## B1 N1 in P6_3/mmc, biaxial ε_∥ = -0.5%, (0001) plane
non-SCC DFTB+LJ (tight binding) results
computed band gap: 3.5 eV
experimental value: unstrained B1 N1 (hexagonal, P63/mmc): band gap 6.4 eV (approximate)

## Bi1 S3 Sb1 in R3m
r²SCAN+D3(BJ) results
remark: doubtful: it includes the strain energy of another functional's geometry
formation energy: -0.4 eV/atom

## C1 N1 Nb1 V1 in P3m1
RPBE results
density of states within about 0.2 eV of the Fermi level: 0.651 states/eV per atom
mean Fermi velocity: 2.786 10⁵ m/s

## Cu1 O1 in P4_2/mmc
SevenNet-l3i5 (machine-learned potential) results
elastic constant C44: 11.36 GPa
Poisson's ratio (Hill average): 0.424
longitudinal speed of sound in a polycrystal: 5.343 km/s
transverse speed of sound in a polycrystal: 1.939 km/s
elastic Debye temperature: 293.6 K
experimental value: Cu1 O1 (C2/c): Poisson's ratio 0.31 (polycrystal, measured elastic data extrapolated to full density), Debye temperature 390 K (calorimetric, low-temperature heat capacity)

## 2H-SiC in P6_3mc, under biaxial strain of +1.5% in the (0001) plane, other dimensions fixed
GGA-PBE results
electron effective mass: 0.37 m_e
experimental value: unstrained SiC (alpha, wurtzite, P63mc): electron mass 0.6 m_e (300 K)

## Ag1 Ga1 Se1 Te1 in Cc, biaxial ε_∥ = +2.4%, (001) plane
GLLB-SC results
hole mass (harmonic mean over directions): 0.164 m_e

## TaAs in F-43m
r2SCAN meta-GGA results
volume: 24 Å³/atom

## CrSiTe3, sheet
HSE03 results
largest spin moment on one atom: 3.349 μB

## AlNbO4 in Cmmm, +2% biaxial strain in the (001) plane, other dimensions held
GW (G0W0 from PBEsol) results
computed band gap: 2.9 eV

## Cu1 Mg2 O3 in Immm
GGA-PBE results
computed band gap: 0.0 eV

## Mo1 O9 Re2 in I4/mmm, I4/mmm atomic arrangement with 67% mixed pairs
r2SCAN meta-GGA results
density of states within about 0.4 eV of the Fermi level: 0.187 states/eV per atom

## Al1 P3 Sb2 in P-6m2
DFT-LDA results
density of states within about 0.2 eV of the Fermi level: 0.303 states/eV per atom